Calculations on a neutral native vanadium interstitial in VNiSi (vanadium nickel silicide) in No. 216 (24-atom cell) with WC yield a spin polarisation of the electronic states near the Fermi level of 44.68 %, a net μ_spin per cell of 6.07 μB and a largest atomic spin magnetic moment of 1.107 μB.
With DFT-PBE, we obtain for the (11-20) facet of CoFe intermetallic in No. 187 (7.5 Å film) (remark: doubtful) a spin polarisation of the electronic states near the Fermi level of -72.47 %.
Calculations on MnSb2Se4 in P-1 with rVV10 (remark: not the ground state; doubtful) yield a spin polarisation of the electronic states near the Fermi level of 30.15 %.
Calculations on MnS2 (manganese sulfide) in No. 227 with MS2 (remark: doubtful: the average over energy may be far from the value at the Fermi level itself, and can even change the other way) yield a spin polarisation of the electronic states near the Fermi level of -19.32 %.
With DFT-PBE, we obtain for the (110) facet of tetrataenite (FeNi) (8.9 Å film) (remark: doubtful) a spin polarisation of the electronic states near the Fermi level of -70.39 %.
With rev-vdW-DF2, we obtain for Cr2SbBr2I in Pmm2 a spin polarisation of the electronic states near the Fermi level of 83.65 % and a largest atomic spin magnetic moment of 3.368 μB.
Calculations on the (11-20) facet of L11 CuNi in No. 166 (7.4 Å film) with DFT-PBEsol (remark: doubtful) yield a spin polarisation of the electronic states near the Fermi level of -50.33 % and a largest atomic spin magnetic moment of 0.467 μB.
Calculations on the (100) facet of RuCePO in No. 129 (7.9 Å film) with DFT-PBEsol yield a spin polarisation of the electronic states near the Fermi level of 59.35 % and a largest atomic spin magnetic moment of 0.459 μB.
Calculations on gallium replacing iron in full-Heusler AlFeCo2 (1 in 8) with DFT-PBEsol (remark: doubtful: the average over energy may be far from the value at the Fermi level itself, and can even change the other way) yield a spin polarisation of the electronic states near the Fermi level of 3.07 %.
Calculations on neutral antisite titanium on the bromine sublattice in alpha-TiBr3 (32-atom cell) with vdW-DF-C09 yield a spin polarisation of the electronic states near the Fermi level of 65.74 %, a net μ_spin per cell of 8.999 μB and a largest atomic spin magnetic moment of 1.272 μB.
With DFT-PBEsol, we obtain for a neutral iron monovacancy (6-fold site) in Fe5ZnO8 (iron zinc oxide) in No. 216 (28-atom cell) a spin polarisation of the electronic states near the Fermi level of -38.68 %, a net μ_spin per cell of 15.91 μB and a largest atomic spin magnetic moment of 3.655 μB.
With DFT (r2SCAN), we obtain for TiMoN2 (titanium molybdenum nitride) in No. 156 a spin polarisation of the electronic states near the Fermi level of -8.58 %.
Calculations on Au substituting for Co (next to 2 Co, 4 Fe and 6 Ni) in Fe2Co3Ni3 in P-4m2 (1 in 12) with DFT-PBEsol (remark: doubtful: the average over energy may be far from the value at the Fermi level itself, and can even change the other way) yield a spin polarisation of the electronic states near the Fermi level of -46.38 %.
With DFT-PBE, we obtain for rhombohedral FeBiO3 (remark: not the ground state) a spin polarisation of the electronic states near the Fermi level of -50.02 % and a largest atomic spin magnetic moment of 3.357 μB. When FeBiO3 (R3c) is measured, the ordered moment is 3.9 μB (for Fe, give or take 0.2, including the spin that spreads onto neighbouring oxygen, at 5 K, by inelastic neutron scattering, on a single crystal).
With DFT-PBEsol, we obtain for the (100) facet of MnFeCo intermetallic in No. 107 (4.2 Å film) (remark: doubtful) a spin polarisation of the electronic states near the Fermi level of -35.36 % and a largest atomic spin magnetic moment of 3.598 μB.
With DFT (r2SCAN), we obtain for the (11-20) surface of FeCo5 in P-6m2 (6.1 Å film) (remark: doubtful) a spin polarisation of the electronic states near the Fermi level of -65.60 %.
With DFT (r2SCAN), we obtain for NbCo2Ni intermetallic in No. 123 (remark: doubtful: the average over energy may be far from the value at the Fermi level itself, and can even change the other way) a spin polarisation of the electronic states near the Fermi level of -60.26 %.
Calculations on the (110) facet of Heusler SnCo2Zr (8.8 Å film) with DFT-PBEsol (remark: doubtful) yield a spin polarisation of the electronic states near the Fermi level of -0.39 %.
With vdW-DF2, we obtain for Co substituting for Ni in NiIrGe in P4/nmm (12.5% Co) a spin polarisation of the electronic states near the Fermi level of -7.07 %, a net μ_spin per cell of 1.679 μB and a largest atomic spin magnetic moment of 0.984 μB.
Calculations on the (110) surface of CoTi in Pm-3m (16.6 Å film) with DFT-PBEsol yield a spin polarisation of the electronic states near the Fermi level of 9.45 %.
Calculations on MnMoN2 (manganese molybdenum nitride) in No. 194 with DFT (r2SCAN) (remark: doubtful) yield a spin polarisation of the electronic states near the Fermi level of -16.64 %.
Calculations on the (010) facet of Nb2WVO8 (niobium tungsten vanadium oxide) in No. 35 (6.8 Å film) with DFT-PBEsol (remark: not the ground state) yield a spin polarisation of the electronic states near the Fermi level of -25.59 %.
With DFT-PBEsol, we obtain for FeCoO2 (iron cobalt oxide) in No. 123 (remark: not the ground state; doubtful) a spin polarisation of the electronic states near the Fermi level of -74.38 %.
Calculations on IrPtAg2 in Pmm2 with DFT-PBE yield a spin polarisation of the electronic states near the Fermi level of -4.09 % and a largest atomic spin magnetic moment of 0.171 μB.